Simulation summary

In₅GaN₆ (space group Pmm2) | r2SCAN meta-GGA | VRH shear modulus G 61.02 GPa | VRH Young's modulus 160.6 GPa | Poisson's ratio from the Hill-averaged bulk and shear moduli 0.316 | empirically predicted hardness H_V 9.214 GPa | speed of sound (longitudinal, polycrystalline) 5.781 km s⁻¹ | aggregate shear-wave velocity V_S 2.998 km s⁻¹
cuprite cuprous oxide | revPBE | VRH shear modulus G 4.04 GPa | VRH Young's modulus 11.96 GPa | C11 104.1 GPa | C12 96.22 GPa | C44 4.12 GPa; vs measured: shear modulus = 10.3 GPa (single crystal, ultrasonic), Young's modulus = 30.12 GPa (cuprite), C11 = 121 GPa (cuprite, simple cubic, quoted earlier experiment), C12 = 105 GPa (cuprite, simple cubic, quoted earlier experiment), C44 = 10.9 GPa (4 K, ultrasonic pulse echo)
TaTi₃Si₄ (space group Pmmm) | PET-OMAD-S (machine-learned potential) | VRH shear modulus G 51.66 GPa | VRH Young's modulus 138.2 GPa
LuCu₂Li (space group Fm3̄m) | PET-OMAD-S (machine-learned potential) | VRH shear modulus G 5.81 GPa | VRH Young's modulus 16.94 GPa | C11 73.72 GPa | C12 64.84 GPa | C44 6.95 GPa | Poisson's ratio from the Hill-averaged bulk and shear moduli 0.458